DFT results

orthorhombic NiYB2 (Amm2) was studied in r2SCAN+rVV10+SOC, where its calculated band-gap energy equals 0.00 eV.
Within r2SCAN, tetragonal aluminum phosphide (P42/mnm) (remark: without LO-TO splitting) is found to have a highest-frequency Γ mode without LO–TO splitting of 468 cm^-1.
monoclinic Al2B2AsBi3 (C2) (lattice parameters set to Ga2B2AsBi3 values) was studied in HSE06, where its calculated minimum vertical band gap equals 0.563 eV.
triclinic Ga2AsPS6Se2 (P1) was studied in PET-OMAD-S (machine-learned potential), where its VRH shear modulus G equals 14.08 GPa, its Young's modulus (Voigt–Reuss–Hill average) equals 34.60 GPa, its Γ-point frequency of the computational cell's topmost phonon branch equals 536.8 cm^-1, its Voigt-Reuss-Hill Poisson ratio ν_VRH equals 0.228, its isotropic aggregate VP equals 3.371 km/s and its transverse acoustic velocity vT in polycrystalline form equals 2.001 km/s.
Within r2SCAN, zinc blende boron nitride is found to have a directionally averaged lattice thermal conductivity κL at 300 K of 842.0 W/mK and a mean phonon thermal conductivity κph at 300 K, excluding phonon-isotope scattering of 1858 W/mK. Measurements on it find a thermal conductivity of 760 W/(m K) (300 K).
Within r2SCAN, cubic ZnCa (Pm-3m) is found to have a dimensionless electron–phonon coupling λel-ph of 0.436 and an electron mean free path at 300 K of 7.559 nm.
cubic AuNa3O (Pm-3m) was studied in SevenNet-0 (machine-learned potential), where its volume equals 20.0 Å^3/atom.
rhombohedral CdBe3S2Se2 (R3m) was studied in PBEsol (remark: doubtful), where its ⟨ε∞⟩ equals 6.322 and its direction-averaged n(0) equals 2.514.